Simulation summary

Within r²SCAN+D3(BJ), Hf3S2SeTaTe5 (Pm, no. 6) ((010) biaxial strain, ε = +3%) is found to have a V/N of 29 Å3/atom.

ordered HgS0.25Te0.75 (P-43m, no. 215) was studied in SevenNet-l3i5+D3(BJ) (machine-learned potential), where its V/N equals 33 Å3/atom.

ZrIr2Au (P4/mmm) was studied in OFR2, where its V/N equals 16 Å3/atom.

Cu7MgO8 (Cm, no. 8) was studied in SevenNet-l3i5 (machine-learned potential) (remark: doubtful: it relaxed to a cell whose proportions differ from the given one's by over 8%), where its V/N equals 12 Å3/atom.

AuNi4Ti (F-43m, no. 216) (P = 7.5 GPa) was studied in OFR2, where its V/N equals 12 Å3/atom.

When C2H8FN4O4P (Cc) at ambient pressure is measured, the volume is 9.40 Å³/atom (120 K, diffraction). Within rVV10, C2H8FN4O4P (Cc) (at 3 GPa) is found to have a V/N of 8 Å3/atom.

NbS3-I (P-1) was studied in rev-vdW-DF2, where its V/N equals 19 Å3/atom.

Within r2SCAN meta-GGA, As2GePb (P-4m2, no. 115) is found to have a V/N of 29 Å3/atom.

Cu2GeTe4Zn (I-4, no. 82) (uniaxially strained by +1% along [001]) was studied in DFT (PBEsol), where its V/N equals 27 Å3/atom.

O5Sc2Sr2 (P4/mmm, no. 123) was studied in HSE06 hybrid DFT, where its V/N equals 14 Å3/atom.

Within DFT (PBEsol), PtAl4Ge (P4/mmm) is found to have a V/N of 18 Å3/atom.

Cu3GePd4 (I4/mmm, no. 139) ((001) biaxial strain, ε = -1.2%) was studied in r2SCAN meta-GGA, where its V/N equals 13 Å3/atom.

When SnO2 (P42/mnm) is measured, the volume is 11.91 Å³/atom (diffraction). α-PbO2-type SnO2 (Pbcn) was studied in r2SCAN meta-GGA, where its V/N equals 12 Å3/atom.

CoCs2FSSe (Cm, no. 8) (uniaxially strained by +2% along [11-20]) was studied in HSE06 hybrid DFT, where its V/N equals 24 Å3/atom.

Within SevenNet-0 (machine-learned potential), MnTiW (I4mm, no. 107) ((110) biaxial strain, ε = -1%) (remark: doubtful: it relaxed to a cell whose proportions differ from the given one's by over 8%) is found to have a V/N of 14 Å3/atom.

Within PET-OMat-S (machine-learned potential), Fe6NiPt (P4/mmm, no. 123) (P4/mmm ordering, 67% unlike pairs) is found to have a V/N of 12 Å3/atom.

BaBrLaS2 (P4/nmm, no. 129) was studied in PET-MAD-S 1.6 (machine-learned potential), where its V/N equals 30 Å3/atom.

Within mBEEF, CsRbLiSb (P21/m) is found to have a V/N of 42 Å3/atom.

Within SevenNet-l3i5 (machine-learned potential), Cl2HgPb2Se2 (C2/m, no. 12) is found to have a V/N of 35 Å3/atom.

Within MACE-MPA-0 (machine-learned potential), BiCa2MgSb (Cmc21, no. 36) is found to have a V/N of 31 Å3/atom.

Within DFT-LDA, MgGe2 (R-3m) is found to have a V/N of 21 Å3/atom.

monoclinic perovskite bismuth manganite (C2/c, no. 15) (NM calculation) was studied in r2SCAN meta-GGA, where its V/N equals 11 Å3/atom.

Within PET-OMat-S (machine-learned potential), Pb3Cd5S8 (P3m1) is found to have a V/N of 30 Å3/atom.

ILiNiO6 (P312, no. 149) was studied in DFT (PBEsol), where its V/N equals 11 Å3/atom.